First-principles data

AlSb, biaxially strained by +1.2% in the (111) plane / HSE06@PBE / calculated Eg (direct): 1.937 eV; vs measured: unstrained AlSb (F-43m): smallest direct gap = 2.15 eV
CsAgMgSe2 (P-4m2) / GW (G0W0 from PBE) / calculated Eg (direct): 1.135 eV
Mg3ZnO4 (P-6m2) / PBEsol / calculated Eg (direct): 2.663 eV
InGaAl2O6 (Cm) / MS2 / calculated Eg (direct): 3.223 eV
ZnSiN2 (R3m), at 10 GPa / LDA / calculated Eg (direct): 1.074 eV
4H-SnS2 / HSE06 / calculated Eg (direct): 2.215 eV; vs measured: SnS2 (CdI2 type (C6), P-3m1): smallest direct gap = 2.88 eV (direct transition, optical absorption)
BaCaF4 (R-3m), +0.75% biaxial strain in the (11-20) plane / HSE06@PBE / calculated Eg (direct): 8.811 eV
Li4CaSe2I2 (P4/mmm), at the lattice parameters of Li4SrSe2I2 / HSE06@PBE / calculated Eg (direct): 3.705 eV
ordered Sn0.75Ge0.25O (Cm) / PBE0@PBE / calculated Eg (direct): 3.130 eV
stannite-type Cu2CdSnTe4 / r2SCAN / calculated Eg (direct): 0.176 eV
Zr2WMoS8 (P3m1) / GFN1-xTB (tight binding) (remark: doubtful: it relaxed to a cell whose proportions differ from the given one's by over 8%) / calculated Eg (direct): 0.454 eV
ordered Mg0.25Cd0.75S (Amm2), -4.5% strain along [001], no Poisson relaxation / PBE+D3(BJ) / calculated Eg (direct): 1.542 eV
MoWTe4 (C2/m), -1.5% uniaxial strain along [010] / optB88-vdW / calculated Eg (direct): 0.920 eV
ScBiAlInO6 (R3) / RPBE / calculated Eg (direct): 3.290 eV
ZnSiO3 (C2/m), +3% axial strain in the [010] direction / LDA / calculated Eg (direct): 2.653 eV
BaPbHf2O6 (Amm2) / HSE06 / calculated Eg (direct): 5.336 eV
LiNa2CuS2 (P-6m2) / HSEsol / calculated Eg (direct): 1.833 eV
YAlO3 (R-3c), +1% axial strain in the [0001] direction / r2SCAN / calculated Eg (direct): 5.805 eV
CaF2 (Pmc21), +1.12% [100]/[010] shear strain / GW (G0W0 from PBE) / calculated Eg (direct): 10.40 eV; vs measured: unstrained CaF2 (fluorite, Fm-3m): smallest direct gap = 11.7 eV (single crystal, Γ15-Γ1 interband transition, above exciton peak, reflection spectra)
calcite-type GaBO3 (R-3c), (10-10) biaxial strain, ε∥ = +3%, ε⊥ = 0 / HSE06@PBE / calculated Eg (direct): 5.310 eV
Al2O3 (R3m) / GLLB-SC / calculated Eg (direct): 7.322 eV; vs measured: Al2O3 (α, R-3c): band gap = 8.7 eV (single crystal)
AuTeI (P21/c), biaxially strained by +1.5% in the (010) plane / revPBE+D3(BJ) / calculated Eg (direct): 1.027 eV; vs measured: unstrained AuTeI (P21/c): optical gap = 0.9 eV (approximate value, spectral reflectance)
Se (P3121), -2% biaxial strain in the (0001) plane / HSE06 / calculated Eg (direct): 0.923 eV; vs measured: unstrained Se (P3221): smallest direct gap = 1.95 eV (at an unstated temperature)
B1 MgSe / PBEsol / calculated Eg (direct): 2.514 eV; vs measured: MgSe (zincblende, F-43m): band gap = 4.0 eV
Mo2SSe3 (P-6m2), -0.75% biaxial strain in the (0001) plane / MS2 / calculated Eg (direct): 0.993 eV
YSc2Al3N6 (C2/m) / PBEsol / calculated Eg (direct): 1.704 eV
ordered Ge0.5Si2.5N4 (Pm), biaxially strained by +2.4% in the (010) plane / HSE06@PBE / calculated Eg (direct): 5.101 eV
KLiH2Te2 (Pm) / r2SCANh / calculated Eg (direct): 3.251 eV
W2MoO9 (Cmmm), -2.4% axial strain in the [010] direction / HSE06@PBE / calculated Eg (direct): 2.610 eV
cubic perovskite SrZrO3, at 5 gigapascals / PBE / calculated Eg (direct): 3.666 eV
MgZrTa2O8 (Cm), biaxially strained by +3% in the (001) plane / PBE / calculated Eg (direct): 3.022 eV
Ca4CBr4 (I4/mmm), at the lattice parameters of Ca4CCl4 / r2SCAN / calculated Eg (direct): 0.874 eV